Simulation summary

DFT (PBEsol) gives WCrO6 (P4/nmm) (at 5 GPa) (remark: doubtful: the cell isn't fully relaxed) a density of states within about 0.4 eV of the Fermi energy of 0.133 states/eV per atom. DFT-LDA predicts that NiAgAl2 (Imm2) has a density of states within about 0.2 eV of the Fermi energy of 0.391 states/eV per atom and an average Fermi velocity of 6.917 10⁵ m/s. HSE06 hybrid DFT gives palmierite-type Ba3V2O8 (uniaxial [1-100] strain of +0.5%) a computed minimum direct band gap of 5.505 eV and a median optical transition energy E_med of 9.370 eV. In experiments on unstrained Ba3V2O8 (R-3m), the optical gap is 3.57 eV (powder, diffuse reflectance edge). WC gives tetragonal FePt2Ni (P4/mmm) (under biaxial strain of +1.5% in the (001) plane, other dimensions fixed) a density of states within about 0.2 eV of the Fermi energy of 0.837 states/eV per atom, an average Fermi velocity of 3.298 10⁵ m/s, a spin polarization around the Fermi energy of -57.72 % and a highest spin moment of any atom of 3.265 μB. DFT (PBEsol) predicts that trigonal NaGaW2O8 (P-3m1) has a formation enthalpy of -2.08 eV atom⁻¹. DFT (PBEsol) gives Mg2HgZnS4 (Cm) a hole effective mass m_h* harmonically averaged over directions of 0.364 m0. PET-OMat-S (machine-learned potential) predicts that cubic PtTi (P213) (cell parameters taken from PtAl) has a shear modulus (VRH average) of 24.97 GPa, an E_Hill of 72.57 GPa, a C11 of 302.5 GPa, a C12 of 234.8 GPa, a C44 of 20.33 GPa and a Poisson's ratio (Voigt–Reuss–Hill average) of 0.453. DFT (PBEsol) gives orthorhombic BaCr2O5 (Pmmn) (uniaxially strained by +4.5% along [001], zero transverse strain) a σ_uniaxial (tensile > 0) of 2.674 GPa.